Simulation summary

Within r2SCAN+rVV10, cubic In32P31S (space group P-43m) is found to have an E_f of -0.35 eV per atom. The (10-17) surface of rhombohedral SnPb4TeS4 (space group R3m) was studied in r2SCAN meta-GGA, where its E_surf equals 0.23 J m⁻². MnCoGe (space group P63mc) was studied in r2SCAN meta-GGA (remark: the magnetic order is undecided), where its net magnetization equals 0.00 μB per atom. Measurements on MnCoGe (orthorhombic TiNiSi-type, Pnma) find a saturation moment per atom of 1.287 μB (literature measurement). The (001) surface of Ag2MgSnSe4 (space group I-42m) was studied in r2SCAN+rVV10 (remark: may be polar), where its E_surf equals 1.02 J m⁻².